We ran r2SCAN meta-GGA on SrCu₄Si₂ (Cmmm) and found that its volume per atom is 16 A^3/atom.

When Ca₄ZrTi₃Ge₄O₂₀ (P1̄) is calculated with r2SCAN meta-GGA, the volume per atom is 12 A^3/atom.

When Mo₃Zn₂C (P4₁32) is calculated with r2SCAN meta-GGA, the volume per atom is 13 A^3/atom.

When Mg4In (P21/m) is calculated with r2SCAN meta-GGA, the volume per atom is 22 A^3/atom.

When Ca₁₂Fe₈Zr₇SnSi₄O₄₈ (P1̄) is calculated with r²SCAN+U, the volume per atom is 13 A^3/atom.

We ran r²SCAN+rVV10 on Pr₃Si₂O₇Cl₃ (P2₁) and found that its volume per atom is 16 A^3/atom. Experimentally, it has a volume of 15.72 Å³/atom (diffraction).

When CaSc2Cu4Si4 (Immm) is calculated with r2SCAN meta-GGA, the volume per atom is 16 A^3/atom.

We ran r²SCANh on Be₁₆OTe₈S₇ (I4̄) and found that its volume per atom is 17 A^3/atom.

When WC-type ZrTe is calculated with r2SCAN meta-GGA, the volume per atom is 24 A^3/atom. As measured, it has a volume of 23.63 Å³/atom (diffraction).

We ran r2SCAN meta-GGA on SmCu₂Al (P6₃/mmc) and found that its volume per atom is 18 A^3/atom.

When Al₂IrO₆ (P4₂/mnm) is calculated with r2SCAN meta-GGA, the volume per atom is 9 A^3/atom.

We ran r2SCAN meta-GGA on RaAg₂S₂ (I4₁/amd) and found that its volume per atom is 29 A^3/atom.

We ran r²SCAN+rVV10 on VCd₃Zn₄Sn₈Sb₁₆ (P1) and found that its volume per atom is 32 A^3/atom.

When VMo5 (Cmmm) is calculated with DFT-LDA, the volume per atom is 15 A^3/atom.

We ran r²SCAN+U on CuNiMnO₄ (Imma) and found that its volume per atom is 10 A^3/atom.

We ran r2SCAN meta-GGA on TaPd6Cu5 (Pmmm) and found that its volume per atom is 14 A^3/atom.

When Cs₂Mo₃O₁₀ (C2/c) is calculated with HSE06 hybrid DFT, the volume per atom is 20 A^3/atom.

When LiB (P6₃/mmc) is calculated with r2SCAN meta-GGA, the volume per atom is 11 A^3/atom.

We ran r2SCAN meta-GGA on Cu₂HgSiSe₂S₂ (C2) and found that its volume per atom is 21 A^3/atom.

We ran r2SCAN meta-GGA on La₂ZnGaC₂ (Cm) and found that its volume per atom is 20 A^3/atom.

When ZnInGaO₄ (R3m) is calculated with r2SCAN meta-GGA, the volume per atom is 12 A^3/atom.

We ran r2SCAN meta-GGA on GdMg₂Cu₉ (P6₃/mmc) and found that its volume per atom is 14 A^3/atom.

We ran revTPSS on CrAl7 (Fm-3m) and found that its volume per atom is 15 A^3/atom.

We ran r2SCAN meta-GGA on BaLaPd₂Sb₂ (P3̄m1) and found that its volume per atom is 28 A^3/atom.

When Pr2Mn3Cu9Sb7 (P-6) is calculated with r2SCAN meta-GGA, the volume per atom is 19 A^3/atom.

We ran r2SCAN meta-GGA on NiPt₇ (Fm3̄m) and found that its volume per atom is 15 A^3/atom.

When MnFe64Si63 (Pm-3m) is calculated with r2SCAN meta-GGA, the volume per atom is 10 A^3/atom.

When melilite-type Sr₂ZnSi₂O₇ is calculated with r2SCAN meta-GGA, the volume per atom is 14 A^3/atom.

When ordered inverse spinel MgGa₂O₄ (P4₁22) is calculated with r2SCAN meta-GGA, the volume per atom is 10 A^3/atom.

When Rb₄ZrSe₄ (P4₂/nmc) is calculated with r²SCAN+rVV10, the volume per atom is 38 A^3/atom.

We ran r²SCAN+rVV10 on PrNi2Bi2 (P4/nmm) and found that its volume per atom is 21 A^3/atom.

When Mg7InV8O16 (P-1) is calculated with HSE06 hybrid DFT, the volume per atom is 10 A^3/atom.